DFT results

We ran PBE on AsBaMoO₈P (space group Cm, No. 8) and found that its magnetization M is 0.17 μB per atom.
When a (100) thin film of HfO₂ (thickness ≈ 9 Å, Ti substituted for the outermost Hf) is calculated with HSE06, the valence band maximum below the vacuum level is 6.71 eV.
When AlGa₅N₅P (space group Cm, No. 8) is calculated with PBEsol (remark: doubtful), the mean density of states in a window of roughly ±0.4 eV centred on EF is 0.017 states/eV per atom.
When a (11-20) thin film of CoNiPd (thickness ≈ 8 Å, Pt substituted for the outermost Pd) is calculated with PW91, the mean density of states in a window of roughly ±0.2 eV centred on EF is 1.218 states/eV per atom, the spin polarization P close to the Fermi level is -73.06 % and the maximum local spin moment is 2.053 μ_B.
We ran optB86b-vdW on P substituting for Te (6-fold site) in a sheet of Bi2Te3 (1 in 21) (remark: doubtful: it includes the strain energy of another functional's geometry) and found that its energy of substitution is 1.57 eV.
We ran vdW-DF-cx on a (11-20)-oriented CdS surface (space group P6₃/mmc, No. 194) (11.5 Å thick layer) and found that its E_vac − E_CBM is 4.93 eV. When CdS (P63mc) is measured, the electron affinity is 4.5 eV (approximate value).
When AlO₆Ti₃ (space group R3, No. 146) is calculated with PBEsol, the mean density of states in a window of roughly ±0.4 eV centred on EF is 0.561 states/eV per atom and the mixing energy relative to Al₂O₃ and Ti₂O₃ in the R-3c structure is 75.08 meV/atom.
When GaAlSbAs (space group R3m) is calculated with PET-MAD-S 1.6 (machine-learned potential), the highest zone-center phonon frequency of the computed cell is 346.2 cm-1.
When the (110) surface of Ta2W2TiC5 (space group I4/mmm) (8.8 Å film) is calculated with PBEsol, the mean density of states in a window of roughly ±0.2 eV centred on EF is 0.450 states/eV per atom.
When BiGe₂SbSe₅ (space group Cm, No. 8) is calculated with PBEsol, the atomic volume is 26.0 Å³ per atom.
When a 2D sheet of SSeTi (space group P3m1, No. 156) (4L) is calculated with PBE+D3(BJ), the mean nearest-neighbour distance is 2.452 Å, the distance between the outermost atomic planes is 20.32 Å and the mean interlayer d-spacing is 5.772 Å.
We ran WC on a (100)-oriented BiIn surface (space group P4/nmm, No. 129) (14.9 Å thick layer) (remark: doubtful: it includes the strain energy of another functional's geometry) and found that its surface energy is 0.50 J/m2.
We ran PBEsol on GaInO₃ (space group R3, No. 146) and found that its a is 5.346 Å and its unit cell dimension c is 14.02 Å.
When 3R-MoSSe is calculated with HSEsol, the theoretical direct band gap is 2.152 eV.
We ran TPSS on Ir3Al (space group Pm-3m) and found that its mean density of states in a window of roughly ±0.4 eV centred on EF is 0.914 states/eV per atom.
We ran r²SCAN+rVV10 on B2 FeV (remark: doubtful) and found that its magnetization M is 0.41 μB per atom. In the lab, it shows a saturation moment per atom of 0.49 μB (CuZn type, 0 K, ordered state).
When CoRuSi₂ (space group P2₁, No. 4) is calculated with SevenNet-l3i5 (machine-learned potential), the bulk modulus B0 is 193 GPa.
We ran PBE on WMo3S8 (space group Pm) and found that its hole effective mass (harmonic mean over directions) is 0.663 m0.
We ran PBE on a (10-10)-oriented ordered Zr₀.₅Ti₀.₅N surface (space group R-3m, No. 166) (4.5 Å thick layer) and found that its electron work function is 3.92 eV.
We ran PBE on a neutral Mn antisite on the Te site (MnTe) (next to 3 Mn and 3 Zn) in Mn₂Te₃Zn (space group P-3m1, No. 164) (pure-element reservoirs, 24-atom supercell) (remark: doubtful: it includes the strain energy of another functional's geometry) and found that its E_form is 1.87 eV.
When LiZn (space group Pm-3m, No. 221) is calculated with PBEsol, the atomic volume is 14.0 Å³ per atom. When LiZn (Fd-3m) is measured, the volume is 15.14 Å³/atom (diffraction).
We ran PET-OMat-S (machine-learned potential) on ordered Ga₀.₈Al₀.₂Sb (space group Imm2, No. 44) (remark: without LO-TO splitting) and found that its maximum zone-center phonon frequency (no LO-TO splitting) is 308 cm-1.
We ran vdW-DF-cx on a (111)-oriented CaF2-type CoSi₂ surface (9.2 Å thick layer) and found that its mean density of states in a window of roughly ±0.2 eV centred on EF is 0.691 states/eV per atom.
We ran LDA+SOC on a 2D sheet of orthorhombic GeS (space group Pnma, No. 62) (3L) and found that its valence band maximum below the vacuum level is 5.10 eV. Experiment gives GeS (orthorhombic (GeS-type, Pnma)) an ionisation energy of 5.7 eV (photoemission).
We ran PBE on a substitutional Zr impurity at the Ti site (ZrTi) (site 2 of 2) in C₅Si₃Ti₂ (space group P3m1, No. 156) (sublattice concentration 1/6) and found that its a is 3.201 Å, its unit cell dimension c is 13.29 Å, its ⟨dNN⟩ (dopant site, 4-fold coordination) is 2.133 Å and its atomic volume change ΔΩ/Ω0 is 1.712 %.
We ran LDA on LiNa₂Sb (space group P6₃mc, No. 186) and found that its theoretical energy gap is 0.86 eV.
When Al₂CoNiRh₂Ti₂ (space group Cmmm, No. 65) is calculated with LDA, the mean density of states in a window of roughly ±0.4 eV centred on EF is 0.794 states/eV per atom.
When a (11-20)-oriented C₄NbTa₂Ti surface (space group R3m, No. 160) (7.9 Å thick layer) is calculated with PBE, the surface energy is 3.29 J/m2.
We ran PBEsol+D3(BJ) on a (110)-oriented rock-salt OZn surface (9.0 Å thick layer) and found that its E_vac − E_CBM is 4.84 eV. When OZn (P63mc) is measured, the electron affinity is 4.5 eV.
We ran revPBE+D3(BJ) on a 2D sheet of H₂Mg₄O₅ (space group P-3m1, No. 164) (2L) (remark: doubtful) and found that its theoretical direct band gap is 3.432 eV.
When a neutral Cd antisite on the Mg site (CdMg) in ordered Mg₀.₅Cd₀.₅Se (space group R3m, No. 160) (pure-element reservoirs, 28-atom supercell) is calculated with PET-OMat-S (machine-learned potential), the E_form is 1.25 eV.
When ordered In₀.₂₅Al₀.₇₅ (space group Pmmm, No. 47) is calculated with PBE, the a is 2.999 Å, the unit cell dimension b is 3.898 Å, the unit cell dimension c is 6.707 Å, the D_calc is 4.145 g/cm3, the mean nearest-neighbour distance is 2.882 Å and the shortest interatomic distance is 2.842 Å.